Computed values

Task: estimate the GGA-PBEsol result for Zn5SeTe4 (100) [I-4] (14.2 Å film).
Answer: calculated bandgap 1.2 eV

Q: What does HSE06@PBE give for SnS2 [Fd-3m]?
A: The calculated bandgap is 2.0 eV.
When SnS2 (hexagonal, P-3m1) is measured, the band gap is 2.22 eV (300 K).

Task: estimate the HSE03 result for InTe [I4/mcm].
Answer: calculated bandgap 0.0 eV
Measurements on it find a band gap of 0.4 eV (tetragonal TlSe-type, 77 K, scanning tunnelling spectroscopy).

Q: What does PW91 give for a slab model of the (001) surface of LaBi (about 10 Å thick, with Ga for the outermost La)?
A: The calculated bandgap is 0.0 eV.

Task: estimate the GGA-PBEsol result for HfTiO4 [C2/m].
Answer: calculated bandgap 2.8 eV
As measured, HfTiO4 (orthorhombic, Pbcn) has an optical gap of 3.42 eV (film, annealed, indirect allowed transition, XPS Hf:Ti 0.38:0.62, optical absorption).

Q: What does LDA give for fcc Ru (001) (16.9 Å film)?
A: The calculated bandgap is 0.0 eV.
In the lab, bulk Ru (hexagonal, P63/mmc) shows a band gap of 0 eV (a metal, no gap).

Q: What does GGA-PBE give for a 2D slab of HfTiGe2Te8?
A: The calculated bandgap is 0.5 eV.

Task: estimate the HSE06 result for the (11-20) surface of AlB3N4 [P3m1] (6.8 Å film).
Answer: calculated bandgap 3.4 eV

Q: What does PBE0@PBE give for Zn6Te3S2Se [P-4m2]?
A: The calculated bandgap is 2.6 eV.

Q: What does GGA-PBE give for CaSn3S4 [Pm-3m]?
A: The calculated bandgap is 0.0 eV.

Q: What does LDA give for the (11-20) surface of ScAlN2 [P3m1] (6.7 Å film)?
A: The calculated bandgap is 2.3 eV.

Q: What does GGA-PBEsol give for the (010) surface of diaspore (HAlO2) [Pnma] (7.1 Å film)?
A: The calculated bandgap is 3.9 eV.